r2SCAN run on TiO2 (titanium(IV) oxide) [C2/m, #12] (remark: without LO-TO splitting) finished: highest zone-center phonon = 805 cm⁻¹; vs measured: TiO2 (rutile, P42/mnm): highest zone-centre phonon = 826 cm⁻¹ (single crystal, B2g mode)
HSE06 run on Sc2ZnGeN4 [I-4, #82] finished: calculated band gap = 3.99 eV
GW (G₀W₀@r²SCAN) run on AlGaMgSeSTe2 [P1, #1], +1.5% (010) biaxial strain, out-of-plane dimension fixed finished: calculated band gap = 3.10 eV
r2SCAN run on Zr2Mg3 [R-3m, #166], (0001) plane strained biaxially by +3% finished: density of states within about 0.2 eV of the Fermi level = 0.561 states/eV per atom, energy relative to the unstrained cell = 16.53 meV/atom, mean in-plane stress, positive in tension = 3.726 GPa
PBEsol run on TiNi2Si [P63/mmc], on the lattice of ScNi2Si finished: resistivity from phonons at 300 K (in the basal plane) = 39.17 μΩ cm, resistivity from phonons at 300 K (along c) = 128.2 μΩ cm, electron-phonon coupling constant λ = 0.472, electrons' mean free path at 300 K = 4.185 nm
OFR2 run on SiGe4C [P3m1, #156], under uniaxial strain of +2.25% in the [1-100] direction finished: density of states within about 0.2 eV of the Fermi level = 0.078 states/eV per atom
MACE-MPA-0 (machine-learned potential) run on InAs (indium monoarsenide) [I4/m, #87] finished: volume = 24.2 Å³ per atom; vs measured: InAs (F-43m): volume = 27.79 Å³/atom (diffraction)
r2SCAN run on RbAlSe2 [R-3m] finished: hole mass (harmonic mean over directions) = 0.573 m_e
BLYP run on Ti2BC [Amm2] finished: density of states within about 0.4 eV of the Fermi level = 0.415 states/eV per atom
HSE06 run on Co3Si [Pm-3m, #221], (111) plane strained biaxially by -0.75% finished: magnetic moment = 1.28 μB per atom
PET-MAD-S 1.6 (machine-learned potential) run on Sr2CdSb2 [Cmc21] finished: volume = 33.8 Å³ per atom
r²SCAN+SOC run on Ta2Nb7 [C2/m], +1% biaxial strain in the (100) plane finished: density of states within about 0.2 eV of the Fermi level = 1.397 states/eV per atom